formula	symmetry	system	functional	remark	result	measured
TiGeO4	Cmmm	+1.6% biaxial strain in the (001) plane, other dimensions held	B3LYP	-	computed minimum direct energy gap 3.053 eV	-
Ga₅AlP₆	Cm, #8	-2% uniaxial strain along [010]	PBE+D3	-	computed band gap Eg 1.49 eV	-
TiWCr₂C₂	P4mm, #99	+1.5% uniaxial strain along [110], other dimensions held	PET-MAD-S 1.6 (machine-learned potential)	-	energy difference ΔE with respect to the unstrained lattice 3.707 meV atom⁻¹; axial stress under uniaxial loading (tensile positive) 7.254 GPa	-
alpha-Si3N4	P31c	+1.6% biaxial strain in the (0001) plane	LDA	-	lattice parameter a 7.862 angstrom; unit cell dimension c 5.558 angstrom; ρ 3.132 g/cm³; average nearest-neighbour interatomic distance 1.734 angstrom; shortest Si nearest-neighbour distance 1.726 angstrom; longest center-to-vertex distance in the Si coordination polyhedron 1.754 angstrom	unstrained Si3N4 (α, P31c): a = 7.76, c = 5.62 Å, density = 3.2 g/cm³ (ceramic, hot pressed)
W₂Rh₃Co₃	Amm2, #38	+3% uniaxial strain along [001], other dimensions held	PBEsol	-	magnetic moment per atom 0.20 μB/atom	-
ZrO2	P42/nmc	-	LDA	without LO-TO splitting	highest phonon wavenumber at q = 0 (without LO–TO splitting) 662 1/cm	highest zone-centre phonon = 648 cm⁻¹ (tetragonal, powder, Raman spectroscopy)
Eu₃Ir₃Sb₄	I4̄3d, #220	-	PBE+U	-	magnetic moment per atom 2.13 μB/atom	-
orthorhombic LaScO₃	-	-1.2% biaxial strain in the (001) plane	PBE	-	longest center-to-vertex distance in the La coordination polyhedron 2.890 angstrom; lattice strain Δd/d0 of the (001) planes 0.954 %	-
LaAgO₂	P6₃/mmc, #194	at 10 GPa	PW91	-	computed minimum direct energy gap 3.085 eV	-
Ag2PdSn	Pm	+2% biaxial strain in the (001) plane, other dimensions held	PBEsol	-	computed band gap Eg 0.00 eV	-
CdInAlO4	R3m	+1.5% biaxial strain in the (0001) plane	PBEsol	-	lattice parameter a 3.370 angstrom; unit cell dimension c 26.64 angstrom; ρ 6.048 g/cm³; average nearest-neighbour interatomic distance 2.000 angstrom; shortest In nearest-neighbour distance 2.186 angstrom; longest center-to-vertex distance in the In coordination polyhedron 2.225 angstrom	-
Co2ZrSi6	P-3m1	-2% biaxial strain in the (11-20) plane	PET-OMAD-S (machine-learned potential)	-	volume 14.0 A^3/atom	-